Simulation summary

* ordered Cd$_{0.25}$Zn$_{0.75}$O (No. 8): GGA-PBE calculated band gap 0.37 eV; vs observed: Cd0.25Zn0.75O (alloy, P63mc): band gap = 2.46 eV (film, near-band-edge luminescence)
* cubic double perovskite Ba$_2$NaOsO$_6$, rubidium-for-barium substitution (Rb$_{\mathrm{Ba}}$), 1 in 8: GGA-PBE (remark: doubtful) energy of substitution 2.79 eV
* ordered Ta$_{0.5}$Nb$_{0.5}$C (No. 166), tungsten-for-niobium substitution (W$_{\mathrm{Nb}}$), 1 in 7: r2SCAN+rVV10 (remark: doubtful: it includes the strain energy of another functional's geometry) energy of substitution 1.74 eV
* Ag3Cl2Br (Immm), Mg substituting for Ag (site 1 of 2), 1 in 15: GGA-PBE a 4.051 Å, b 5.723 Å, c-axis length 12.06 Å, average bond length at the dopant site (6 nearest neighbors) 2.627 Å, per-atom volume change ΔV/V$_0$ 1.385 %
* In4SbP3 (P-43m): GGA-PBE atomic volume 28.8 Å^3/atom
* KFeSe$_2$ (No. 15): GGA-PBE largest on-site spin moment 3.015 μ_B; vs observed: ordered moment = 3 μB (powder, for Fe, neutron diffraction)
* (11$\bar{2}$0) trigonal BaSi$_2$ surface, 6.1 Å film: LDA average DOS within approximately ±0.2 eV of the Fermi level 0.502 states/eV per atom
* FeCoNi (Imm2): MEAM (force field) incompressibility 200 GPa; vs observed: FeCoNi (alloy, Fm-3m): bulk modulus = 177 GPa (from single-crystal sound velocities)
* CaGaSi$_3$ (No. 42): GGA-PBE ΔH$_f$ -0.12 eV/atom
* BVCGe (No. 160), sheet, 3 layers: PBE+D3(BJ) (remark: doubtful) E$_{vac}$ − E$_F$ 6.16 eV
* NbMoS$_2$Se$_2$ (No. 187), neutral niobium monovacancy (V$_{\mathrm{Nb}}$), 24-atom cell: PBE+D3(BJ) average outward breathing displacement of the defect's nearest neighbours 0.046 Å, maximum displacement of a host atom from its unrelaxed position 0.069 Å
* RuCo$_3$Ni$_2$ (No. 47): GGA-PBEsol average DOS within approximately ±0.2 eV of the Fermi level 1.313 states/eV per atom, degree of spin polarisation around E$_F$ -30.79 %, polycrystalline shear modulus in the Voigt-Reuss-Hill approximation 108.2 GPa, polycrystalline Young's modulus (Hill) 282.7 GPa, largest on-site spin moment 1.639 μ_B, Poisson's ratio (Voigt–Reuss–Hill average) 0.306
* ordered Ge$_{0.25}$Si$_{0.75}$O$_2$ (No. 143): GGA-PBE atomic volume 16.7 Å^3/atom
* ScPb$_2$TaO$_6$ (No. 38), indium-for-lead substitution (In$_{\mathrm{Pb}}$), 1 in 8: r2SCAN+rVV10 (remark: doubtful: it includes the strain energy of another functional's geometry) energy of substitution 1.10 eV
* SbVSe$_4$, sheet: HSE calculated band gap 0.00 eV
* (001) TaW$_2$ surface (No. 69), 20.2 Å film: LDA E$_{vac}$ − E$_F$ 5.05 eV
* ZnPS$_3$ (No. 12), neutral antisite sulfur on the phosphorus sublattice (S$_{\mathrm{P}}$), 30-atom cell: PBE+D3(BJ) average outward breathing displacement of the defect's nearest neighbours 0.094 Å, maximum displacement of a host atom from its unrelaxed position 0.197 Å
* HfTiO4 (Pc), (010) surface, 10.5 Å film: HSE IP 8.99 eV
* MoSi2C3 (P3m1), P substituting for Si (site 2 of 4), 1 in 16: PET-OMat-S (machine-learned potential) energy of substitution 0.28 eV
* (11$\bar{2}$0) CrSe surface (No. 194), 7.4 Å film: GGA-PBE (remark: not the ground state) average DOS within approximately ±0.4 eV of the Fermi level 0.603 states/eV per atom, degree of spin polarisation around E$_F$ 42.26 %, largest on-site spin moment 4.069 μ_B
* NbN, (11-20) film, about 9 Å thick, with Hf for the outermost Nb: GGA-PBE E$_{vac}$ − E$_F$ 4.05 eV
* Au$_5$Sb (No. 155), neutral antimony monovacancy (V$_{\mathrm{Sb}}$), 24-atom cell, Au-rich: PET-OMat-S (machine-learned potential) defect formation enthalpy ΔH$_f$ 0.62 eV
* Hg2PBr (R3m), neutral Br vacancy, 28-atom cell, from the pure elements: PET-OMat-S (machine-learned potential) defect formation enthalpy ΔH$_f$ 2.00 eV
* Y2Al3As2 (C2/m), (001) surface, 14.0 Å film: LDA E$_{vac}$ − E$_F$ 3.89 eV
* Ti$_5$Ga$_4$ (No. 193), hafnium-for-titanium substitution (Hf$_{\mathrm{Ti}}$) (14-fold site), 5% Hf: GGA-PBEsol average DOS within approximately ±0.4 eV of the Fermi level 1.038 states/eV per atom
* (11$\bar{2}$0) 2H-CuScO$_2$ surface (No. 194), 4.8 Å film: GGA-PBEsol IP 4.18 eV
* Ba$_2$TiO$_4$ (No. 139), neutral native barium interstitial (Ba$_{\mathrm{i}}$), 35-atom cell, from the pure elements: MACE-MPA-0+D3(BJ) (machine-learned potential) defect formation enthalpy ΔH$_f$ 4.22 eV
* AlNbN2 (R-3m), (11-20) surface, 8.7 Å film: r²SCAN γ$_{surf}$ 2.73 J m⁻²
* WO3 (P4/nmm): CHGNet 0.3.0 (machine-learned potential) polycrystalline shear modulus in the Voigt-Reuss-Hill approximation 80.27 GPa, polycrystalline Young's modulus (Hill) 207.1 GPa, elastic tensor component C$_{11}$ 297.0 GPa, elastic tensor component C$_{12}$ 196.8 GPa, elastic tensor component C$_{13}$ 79.34 GPa, elastic tensor component C$_{33}$ 228.2 GPa
* (11$\bar{2}$0) ordered Sc$_{0.5}$Al$_{0.5}$N surface (No. 156), 8.3 Å film: GGA-PBEsol IP 4.33 eV
* Na2Li2Se3S (P3m1): revPBE atomic volume 23.7 Å^3/atom
* TiSn$_2$Se$_6$, indium-for-tin substitution (In$_{\mathrm{Sn}}$) in a sheet, 1 in 6: RPBE E$_{vac}$ − E$_F$ 5.78 eV